Calculated properties

At the PET-MAD-S 1.6 (machine-learned potential) level, HfPtSi (space group F-43m) shows a polycrystalline longitudinal sound velocity of 4.703 km/s, a transverse wave speed cT in a polycrystalline solid of 2.382 km/s and an elastic-constant Debye temperature TD of 300.1 K.
At the DFT (PBE) level, CdSnO3 (space group Pnma) shows a calculated bandgap energy of 0.97 eV. Experimentally, it has a band gap of 3.0 eV (powder).
At the r2SCAN meta-GGA level, Ni6GaSn (space group P-6m2) (+3.6% biaxial strain in the (0001) plane, other dimensions held) (remark: doubtful) shows a DOS near EF (about ±0.2 eV) of 0.821 states/eV per atom.
At the DFT (PBE) level, MgDyCr (space group Pnma) shows a volume per atom of 23.3 Å³ per atom.